First-principles data

| Compound | Symmetry | Case | Method | Remark | Volume [Å³ per atom] | experiment |
|---|---|---|---|---|---|---|
| Pb3Se2Te | P-3m1 | +0.75% biaxial strain in the (0001) plane | GFN1-xTB (tight binding) | - | 27.4 | - |
| GaInAsSb | Pmm2, orthorhombic | +0.75% biaxial strain in the (010) plane | r2SCAN meta-GGA | - | 29.0 | - |
| ZnNdSbO | P4/nmm, tetragonal | +1.5% biaxial strain in the (001) plane | DFT-LDA | - | 19.4 | - |
| delta-tungsten mononitride | - | -1.5% biaxial strain in the (0001) plane | DFT (PBEsol) | - | 9.9 | unstrained WN (P-6m2): volume = 10.23 Å³/atom (diffraction) |
| Ga4SbAs3 | P-43m, cubic | - | PBE+D3 | - | 25.0 | - |
| La2Sn2O7 | Fd-3m | -4.5% biaxial strain in the (001) plane | DFT (PBEsol) | - | 13.2 | - |
| MoVNbSc | Pm, monoclinic | +1.5% uniaxial strain along [100] | DFT (PBE) | - | 17.1 | - |
| Ga3InN4 | P3m1, trigonal | - | PBE+D4 | - | 12.4 | - |
| 1T-hafnium(IV) sulfide | - | -1.5% biaxial strain in the (0001) plane | PBE+D3(BJ) | - | 21.0 | - |
| rock-salt baria | Fm-3m, cubic | - | PET-OMat-S (machine-learned potential) | - | 22.1 | - |
| Al2CuB6 | C2/m, monoclinic | -3.6% biaxial strain in the (001) plane | DFT (PBEsol) | - | 8.1 | - |
| NiPdFe6 | P4/mmm, tetragonal | - | EAM (force field) | doubtful: it relaxed to a cell whose proportions differ from the given one's by over 8% | 12.0 | - |
| Cu2BrI | Pmc21 | - | DFT (PBE) | - | 26.1 | - |
| SrAl4 | I4/mmm | -1.5% biaxial strain in the (110) plane | PW91 | - | 22.1 | - |
| SnTi2CN2 | P3m1, trigonal | - | MACE-MPA-0 (machine-learned potential) | - | 11.0 | - |
| LiC | Immm, orthorhombic | - | PET-OMat-S (machine-learned potential) | - | 11.7 | volume = 11.99 Å³/atom (diffraction) |